First-principles data

With r2SCAN+SOC, we obtain for an AuPdLaCa(110) slab (F-43m) (5.1 Å thick film) a calculated bandgap of 0.00 eV. With hybrid DFT (HSE06), we obtain for a (100) film of NiCoBaP2 (roughly 8 angstroms thick) a calculated bandgap of 0.00 eV. Calculations on the (010) surface of InCdBr3 (Pnma) (8.1 Å film) with DFT-PBEsol yield a calculated bandgap of 2.91 eV. With vdW-DF3-opt2, we obtain for Mg2AlNb6C3 (Cm) a calculated bandgap of 0.00 eV. Calculations on a Hg2U(10-10) slab (P6/mmm) (13.2 Å thick film) with hybrid DFT (HSE06) yield a calculated bandgap of 0.00 eV. Calculations on a CuBa2N2(100) slab (I4/mmm) (8.0 Å thick film) with r2SCAN+SOC yield a calculated bandgap of 0.00 eV. Calculations on Be2MgTe3 (Cc) with r2SCAN+D3(BJ) yield a calculated bandgap of 2.42 eV. With hybrid DFT (HSE06), we obtain for an Al2CuNi2Ti(010) slab (Amm2) (6.3 Å thick film) a calculated bandgap of 0.00 eV. With PBEsol+DMFT, we obtain for ZrTi2HfO (P4/mmm) a calculated bandgap of 0.00 eV. With LAK, we obtain for a GaNaAs(001) slab (C2/m) (14.2 Å thick film) a calculated bandgap of 0.83 eV. With hybrid DFT (HSE06), we obtain for EuAu2Ge2 (I4/mmm) a calculated bandgap of 0.00 eV. With BLYP, we obtain for Ru2HfGe (Fm-3m) a calculated bandgap of 0.00 eV. With PBEsol+D3(BJ), we obtain for Be8Se5O3 (Cm) a calculated bandgap of 1.86 eV. Calculations on an AuRbSeS2(110) slab (C2/c) (10.9 Å thick film) with MS0 yield a calculated bandgap of 2.20 eV. With hybrid DFT (HSE06), we obtain for In4P2AsSb (P3m1) (remark: doubtful: the run may have ended in a false, metastable or unconverged electronic or spin state) a calculated bandgap of 0.23 eV. With TASK, we obtain for Sn2RbKSO2 (C2/m) a calculated bandgap of 1.61 eV. Calculations on a (10-10) film of La2GdO3 (slab thickness of about 9 Å, indexed in the ordered cell, La atoms nearest the surface replaced with Lu) with DFT-PBEsol yield a calculated bandgap of 0.00 eV. With hybrid DFT (HSE06), we obtain for the (010) surface of Fe5Si (Cmmm) (5.9 Å film) a calculated bandgap of 0.00 eV. Calculations on a sheet of GeBiTe3 (P21/m) (1 layer) with DFT (r2SCAN) yield a calculated bandgap of 0.00 eV. With hybrid DFT (HSE06), we obtain for a sheet of MnS2 (R-3m) (layer count 4) (remark: doubtful) a calculated bandgap of 0.42 eV. Experimentally, bulk MnS2 (Pa-3) has a band gap of 2.0 eV (approximate value quoted from Zhou et al.). With HSE12s, we obtain for a (001) film of Y2Sb (roughly 8 angstroms thick) a calculated bandgap of 0.00 eV. Calculations on a GdSi(010) slab (Pnma) (5.8 Å thick film) with DFT (r2SCAN) yield a calculated bandgap of 0.00 eV. With hybrid DFT (HSE06), we obtain for Ca2NCl (P63/mmc) a calculated bandgap of 3.68 eV. Calculations on Rh6Zr5Sc (Cmmm) with DFT-PBEsol yield a calculated bandgap of 0.00 eV.